Crystal, Space group, measured, Method, Result
KPH2, "Imm2, #44", -, r²SCAN, electronic dielectric constant 3.07; lowest optical phonon frequency ω_opt(Γ) 107 1/cm; highest optical phonon frequency for q → 0 including the nonanalytic term 2344 1/cm; mean wavenumber of the polar vibrational modes 122 1/cm
NaTcO4, P4/nbm, -, r²SCAN, electronic dielectric constant 2.63; lowest optical phonon frequency -99 1/cm; highest optical phonon frequency for q → 0 including the nonanalytic term 963 1/cm
TeO2, "P21/c, #14", "TeO2 (alpha, tetragonal paratellurite, P41212): electronic permittivity = 5.38 (single crystal, along c, 300 K, FT-IR reflectance)", r²SCAN, electronic dielectric constant 3.70
PdAl2S4, I4/m, -, r²SCAN, electronic dielectric constant 6.41
LiTiNiGa, "F-43m, #216", -, r²SCAN, electronic dielectric constant 22.16
SrThBr6, "Pmma, #51", -, r²SCAN, electronic dielectric constant 4.15
Cs2KYF6, "Fm-3m, #225", -, HSE, electronic dielectric constant 2.06; lowest optical phonon frequency ω_opt(Γ) -52 1/cm; highest optical phonon frequency for q → 0 including the nonanalytic term 478 1/cm
S2I2, C2, -, r²SCAN, electronic dielectric constant 5.49; lowest optical phonon frequency ω_opt(Γ) 43 1/cm; highest optical phonon frequency for q → 0 including the nonanalytic term 508 1/cm; mean wavenumber of the polar vibrational modes 56 1/cm